Benchmark for C6H24F2N12O10P2 (P1)

Volume. Calculations give 8.79 Å³/atom with r2SCAN+rVV10. In the lab it is 9.43 Å³/atom (297 K, diffraction).